DFT results

Formula, Symmetry, Case, Method, Remark, Result, measured
Ba2Cu2HfS5, C2/m, -, HSE06, -, calculated energy gap 1.14 eV, -
InHgGaF6, "P312, No. 149", -, HSE06, -, lowest photon energy hν with α ≥ 10 μm⁻¹ 2.613 eV; reflectance R at λ = 589 nm 11.06 %; refractive index n (λ = 589 nm) 1.997; k at 589 nm 0.000; refractive index n (λ = 193 nm) 1.798; k at 193 nm 0.858, -
Li3VO4, "P2/c, No. 13", -3% strain applied along the [010] axis, PBEsol, -, electron effective mass m* 3.18 m_e, -
TeSeO4, "Ima2, No. 46", "biaxial ε∥ = -4.5%, (100) plane", r²SCAN, -, hole eff. mass (directional harmonic avg.) 1.360 m_e; E(ε) − E(0) 18.31 meV/atom; average in-plane stress (σxx + σyy)/2 (tensile > 0) -4.346 GPa, -
Ba3NiRu2Ir3As6, "F222, No. 22", -, r²SCAN, -, a-axis lattice constant 5.818 Å; unit-cell edge length b 12.76 Å; lattice constant c 17.25 Å; calculated density 8.810 g/cc; nearest-neighbor distance averaged over all atoms 2.621 Å; shortest Ir–X distance (X in the first shell) 2.419 Å, -
In7Te10, "R32, No. 155", -, r²SCAN, -, mean atomic volume 38.0 Å³ per atom, volume = 35.52 Å³/atom (diffraction)
C4H7I2NTe2, "Cc, No. 9", -, HSE06, doubtful, hole eff. mass (directional harmonic avg.) 3.451 m_e, -
ScCoNiGe2, I-4m2, -, PBEsol, -, a-axis lattice constant 3.818 Å; lattice constant c 9.957 Å; calculated density 7.042 g/cc; nearest-neighbor distance averaged over all atoms 2.430 Å, -
NiAl3, "Pmmm, No. 47", "biaxial ε∥ = +1.6%, (001) plane", LDA, -, mean atomic volume 13.5 Å³ per atom, -
Li3AgI4, Amm2, -, PBEsol, -, hole eff. mass (directional harmonic avg.) 0.770 m_e; arithmetic mean of the Voigt and Reuss shear moduli 5.03 GPa; Young's modulus E in the Hill approximation 13.85 GPa; polycrystalline Poisson's ratio ν (Hill average) 0.376; polycrystalline longitudinal elastic wave velocity vl 2.485 km s⁻¹, -
Cr2Pt9Cu, I4/mmm, I4/mmm order with 67% unlike pairs, MACE-MPA-0 (machine-learned potential), -, bulk modulus B 237 GPa, -
Ga6Al2N5Sb3, "R3m, No. 160", -, PET-OMAD-S (machine-learned potential), -, enthalpy of formation -0.24 eV per atom, -
β-HgS, F-43m, -2.4% uniaxial strain along [111], r²SCAN, -, a-axis lattice constant 5.922 Å; calculated density 7.446 g/cc; nearest-neighbor distance averaged over all atoms 2.563 Å; shortest S–X distance (X in the first shell) 2.563 Å; longest S bond length in the first coordination shell 2.571 Å; average transverse strain 0.772 %, "unstrained HgS (metacinnabar, F-43m): density = 7.712 g/cm³ (X-ray); unstrained HgS (zincblende, F-43m): a = 5.85 Å (300 K)"
Mn5Pt, Cmmm, +3.38% shear strain between [001] and [100], HSE06, -, DOS near EF (about ±0.4 eV) 0.374 states/eV per atom, -
Fe2Pt7, "P-31m, No. 162", "+1.5% uniaxial deformation along [0001], cell otherwise fixed", PBEsol+DMFT, -, maximum PM-phase persistent d-shell moment 2.847 μ_B; largest instantaneous d-shell magnetic moment 2.995 μ_B, -
BaLaAlO4, "I4mm, No. 107", in the unit cell of BaLaFeO4, MS-PBEl, -, calculated energy gap 3.47 eV, -
La6IrO12, "R-3, No. 148", "biaxial ε∥ = +2%, (0001) plane", r²SCAN, -, net spin moment 0.16 Bohr magnetons per atom, -
Sc5HfAu4, "P4/mmm, No. 123", -, PET-OMat-S (machine-learned potential), -, mean atomic volume 20.4 Å³ per atom, -
Mg2GeO4, "I-42d, No. 122", "biaxial ε∥ = +1.5%, (001) plane", DD-r²SCANH, -, calculated minimum direct energy gap 6.954 eV, "Mg2GeO4 (spinel, Fd-3m): optical gap = 5.1 eV (film, spectroscopic ellipsometry)"
C6H2Ga2Cl2O4, P-1, -, rVV10, -, mean atomic volume 13.0 Å³ per atom, -
Pd2Pb3, "P63/mmc, No. 194", -, rVV10, -, enthalpy of formation -0.19 eV per atom, -
HfTi2Cr2N5, "R3m, No. 160", -, SevenNet-l3i5 (machine-learned potential), -, bulk modulus B 201 GPa, -
Co6SiSb, P4/mmm, -1.5% uniaxial strain along [001], SevenNet-l3i5 (machine-learned potential), -, mean atomic volume 11.9 Å³ per atom, -
CdMg3S3Se, "Amm2, No. 38", -, r²SCAN, -, calculated density 3.103 g/cc; nearest-neighbor distance averaged over all atoms 2.481 Å; a-axis lattice constant 4.084 Å; unit-cell edge length b 8.196 Å; lattice constant c 11.52 Å; average distance from the Mg site to its 4 nearest neighbors 2.482 Å, -
NaAlSe2, "I-42d, No. 122", +1.6% strain applied along the [110] axis, HSE06, -, mean atomic volume 26.4 Å³ per atom, unstrained NaAlSe2 (C2/c): volume = 24.88 Å³/atom (diffraction)
Ir8Si, "I4/mmm, No. 139", in the unit cell of Ni8Si, PBEsol, -, bulk modulus B 1238 GPa, -
Hg3Cd2S5, "R-3m, No. 166", -, LDA, doubtful, DOS near EF (about ±0.2 eV) 0.351 states/eV per atom, -
IrCu6, Fmmm, -, PBEsol, -, calculated energy gap 0.00 eV, -
Ti2W10Al3Cu, "Fmm2, No. 42", "(001) biaxial strain, ε∥ = +4.5%, ε⊥ = 0", CHGNet 0.3.0 (machine-learned potential), -, E(ε) − E(0) 103.1 meV/atom; average in-plane stress (σxx + σyy)/2 (tensile > 0) 20.64 GPa, -
Cs4Pb4I3Cl9, Pm, +1% biaxial strain in the (100) plane, r²SCAN, -, longest Pb bond length in the first coordination shell 3.453 Å; out-of-plane strain ε⊥ for the (100) orientation -1.056 %, -
Pd2AuNiSn4, P-3m1, -, mBEEF, -, mean atomic volume 19.5 Å³ per atom, -
Fe5Co2Ni, Cmm2, -2% uniaxial strain along [100], EAM (force field), -, mean atomic volume 11.5 Å³ per atom, -